Computed values

When inverse spinel MgGa2O4 (space group Imma, orthorhombic) is calculated with DFT (r2SCAN), the theoretical band gap is 3.40 eV. When Pb3O4 (space group P42/mbc) is calculated with hybrid DFT (HSE06), the theoretical band gap is 2.17 eV. In the lab, it shows a band gap of 2.14 eV (red lead). We ran hybrid DFT (HSE06) on SrY2F8 (space group C2/m) and found that its theoretical band gap is 9.41 eV. When triclinic Ge8 Mg15 N32 Si8 Sn1 (space group P1, triclinic) (start: r²SCAN) is calculated with GW (G₀W₀@r2SCAN), the theoretical band gap is 2.19 eV. We ran hybrid DFT (HSE06) on orthorhombic F5 Na1 Te1 (space group Pnma, orthorhombic) and found that its theoretical band gap is 6.92 eV. We ran hybrid DFT (HSE06) on β-ZnMoO4 and found that its theoretical band gap is 3.54 eV. As measured, it has a band gap of 3.17 eV (powder, diffuse reflectance). When orthorhombic Ga1 Mg2 N4 P1 (space group Pmn2_1, orthorhombic) is calculated with DD-r2SCANH with spin-orbit coupling, the theoretical band gap is 5.00 eV. We ran DD-r2SCANH with spin-orbit coupling on tetragonal O4 Rh1 Ta1 (space group I4_1md, tetragonal) and found that its theoretical band gap is 2.61 eV. We ran hybrid DFT (HSE06) on rhombohedral As1 Bi1 Se3 (space group R3m, rhombohedral) and found that its theoretical band gap is 0.59 eV. We ran hybrid DFT (HSE06) on RbHg(NO3)Cl2 (space group P63/mmc) and found that its theoretical band gap is 5.05 eV. We ran G0W0 with spin-orbit coupling on CsAgTe (space group Pmma) and found that its theoretical band gap is 2.80 eV. When orthorhombic Rh1 Sr4 (space group Cmce, orthorhombic) is calculated with DFT (r2SCAN), the theoretical band gap is 0.00 eV.